Calculated properties

indium gallium aluminum phosphide (InGaAl4P6) (space group #21) by DFT-PBEsol (remark: doubtful) → mean electron effective mass 0.36 m_e
Ni3CoGeSi3 (space group #6) by DFT-PBEsol (remark: doubtful: the cell and its end members may not have kept one structure) → energy of mixing from Ni4GeSi3 and Co4GeSi3 in the Pm structure -14.7 meV/atom
aluminum chloride (AlCl3) (space group #12), free-standing 2D crystal, 2L by vdW-DF-cx → ionization energy 7.73 eV
β-quartz SiO2 by DFT-PBEsol → volume 14.0 Å³/atom; vs measured: volume = 13.23 Å³/atom (diffraction)
Cd2AsCl(11-20) surface (space group #156), film thickness 9.0 Å by DFT-PBE → electron affinity 4.36 eV
SnGe4SeTe4(11-20) surface (space group #160), film thickness 4.2 Å by DFT-r2SCAN → electron affinity 3.96 eV
Mg2GeSiN4 (space group #4) by DFT-r2SCAN → volume 11.1 Å³/atom
GaAuSTe(11-20) surface (space group #160), film thickness 4.3 Å by DFT-PBE → mean distance to the nearest neighbour 2.395 Å, distance between the film's outermost nuclei 2.811 Å, shortest distance between two atoms 2.321 Å
ZnSiN2 (space group #156) by DFT-PBE → elastic constant C13 76.65 GPa, elastic constant C33 365.2 GPa, elastic constant C44 72.35 GPa
beta-NaFeO2-type MgSiN2(1 0 0) surface, film thickness 10.6 Å by HSE06@PBE → calculated band gap 3.42 eV; vs measured: bulk MgSiN2 (Pna21): band gap = 5.6 eV (X-ray emission and absorption)
zirconium copper silicide (ZrCuSi2) (space group #129), (1 0 0)-oriented surface, film thickness 3.7 Å by CHGNet 0.3.0 (machine-learned potential) → surface energy 1.14 J/m2
magnesium telluride (MgTe3) (space group #113), (1 0 0)-oriented surface, film thickness 7.8 Å by RPBE (remark: doubtful: the cells may differ in a second way, such as a distortion that only some of them made, so their differences needn't come from the stated change) → electron affinity 4.35 eV
Li2ClF(1 1 0) surface (space group #123), film thickness 9.5 Å by HSE06@PBE (remark: doubtful: the cells may differ in a second way, such as a distortion that only some of them made, so their differences needn't come from the stated change) → electron affinity 1.12 eV
niobium tungsten molybdenum sulfide (NbWMoS6) (space group #8), free-standing 2D crystal, 2L by PBE+D3(BJ) → mean distance to the nearest neighbour 2.412 Å, height between the outermost atoms 9.066 Å, mean spacing of the layers 5.900 Å
Ta2CN(1 0 0) surface (space group #44), film thickness 7.4 Å by PW91 → work function 3.92 eV
gallium aluminum nitride (GaAl2N3) (space group #8), Ge-on-Al substitution (site 2 of 4), substitution level 1/8 by DFT-r2SCAN (remark: doubtful: it includes the strain energy of another functional's geometry) → substitution energy 5.25 eV
titanium silicide (TiSi), (010)-cut slab, thickness t ≈ 10 Å by DFT (LDA) → work function 3.93 eV
δ′-Ti2N (space group #141) by DFT-PBE → volume 12.7 Å³/atom; vs measured: volume = 12.58 Å³/atom (diffraction)
calcium zinc arsenide (CaZn2As2) (space group #164), (11-20)-oriented surface, film thickness 6.3 Å by DFT-PBE → surface energy 0.64 J/m2
yttrium scandium indium nitride (Y2ScInN4) (space group #12), (0 1 0)-oriented surface, film thickness 8.4 Å by HSE03 → electron affinity 2.67 eV
alpha-PbF2 (space group Pnma), (001) surface, 11.7 Å film by RPBE → ionization energy 6.37 eV
ferruccite (NaBF4) (space group Cmcm), (001) surface, 10.4 Å film by DFT-r2SCAN → calculated band gap 8.89 eV
Sn2S3Se (space group #6), free-standing 2D crystal, number of layers: 1 by DFT (LDA) (remark: doubtful) → electron affinity 5.48 eV
Hf2SnSiO8 (space group I-4m2) by DFT-PBE → volume 12.3 Å³/atom